DFT results

D03 Fe3Ge, +1.2% [111] uniaxial strain by r²SCAN -> lattice parameter a 5.763 Å, crystal density 8.335 g cm⁻³, mean nearest-neighbour distance 2.487 Å, shortest Fe nearest-neighbour distance 2.486 Å, first-shell Fe bond distance (max.) 2.523 Å, mean lateral strain ε_lat -0.315 % [experimental value: Fe3Ge (Fm-3m): a = 5.77 Å (nanostructure, HAADF-STEM)]
Ti2Se3 [R-3c, rhombohedral], under biaxial strain of +1% in the (0001) plane by BLYP -> density of states within about 0.2 eV of the Fermi energy 0.724 states/eV per atom
Sn3CSi2 [Imm2, orthorhombic] by HSE06 (remark: without LO-TO splitting) -> top zone-centre optical mode 909 cm⁻¹
LaPt4Al3 [R-3m] by PET-OMat-S (machine-learned potential) -> Voigt–Reuss–Hill shear modulus 51.68 GPa, isotropic Young's modulus in the Voigt–Reuss–Hill (VRH) scheme 136.8 GPa, elastic tensor component C11 220.5 GPa, elastic tensor component C12 113.4 GPa, elastic tensor component C13 85.73 GPa, elastic tensor component C33 169.4 GPa
Y2LuCd3 [P-3m1, trigonal] by PET-OMat-S (machine-learned potential) -> bulk elastic modulus 56 GPa
Sc2ZrIn [P4/mmm, tetragonal], under biaxial strain of -2% in the (001) plane by r2SCAN+D3(BJ)-ATM -> volume 22.6 Å^3/atom
ZnGa2SiAs4 [I-42m], +1% biaxial strain in the (100) plane by HISS -> calculated bandgap 1.99 eV
RuPt [P4/nmm, tetragonal] by SevenNet-0 (machine-learned potential) -> ΔH_f 0.01 eV/atom